{"compound": "magnesium thioaluminate (MgAl2S4)", "space_group": "Pc, no. 7", "method": "evGW0 from r2SCAN", "least direct gap by evGW0 [eV]": 6.03, "experiment": "MgAl2S4 (Pnma): optical gap = 4.33 eV (at 13 K, by optical absorption, on a single crystal)"}
{"compound": "Na1 Sb1 Te2", "space_group": "R-3m, no. 166", "method": "evGW0 from r2SCAN", "least direct gap by evGW0 [eV]": 1.60, "experiment": "Na1 Sb1 Te2 (alloy, Fm-3m): band gap = 0.47 eV"}